First-principles data

| Crystal | Symmetry | Method | Remark | Total magnetic moment per atom [μB per atom] | experiment |
|---|---|---|---|---|---|
| KO8W2Yb | C2/c | optB86b-vdW | - | 0.08 | - |
| fcc Ni | - | DFT-LDA | - | 0.61 | saturation moment per atom = 0.616 μB (fcc, ground state, T = 0) |
| Nb | Im-3m | DFT (PBEsol) | - | 0.00 | - |
| MoO5V | P4/n | RPBE | in its own antiferromagnetic order | 0.00 | - |
| Cr3Ir | Pm-3n | optB86b-vdW | in its own antiferromagnetic order | 0.00 | - |
| Br3Mo | Pmmn | DFT (PBE) | in its own antiferromagnetic order | 0.00 | - |
| Ba2GdInTe5 | Cmc21 | DFT-LDA | in its own antiferromagnetic order | 0.00 | - |
| Ni3O6Te | R3 | PBE+D3 | D3 may have made this false | 0.20 | - |
| Cl4Cs2Cu | Pnma | vdW-DF3-opt2 | in its own antiferromagnetic order | 0.00 | Cl4Cs2Cu (tetragonal layered, I4/mmm): saturation moment per atom = 0.1557 μB (in the basal plane, 2 K, SQUID magnetization) |
| galaxite (Al2MnO4) | - | HSE06 hybrid DFT | in its own antiferromagnetic order | 0.00 | - |
| CsCl-type CoHf | - | HSE06 hybrid DFT | - | 0.49 | - |
| V2GeC | P63/mmc | optB88-vdW | - | 0.00 | - |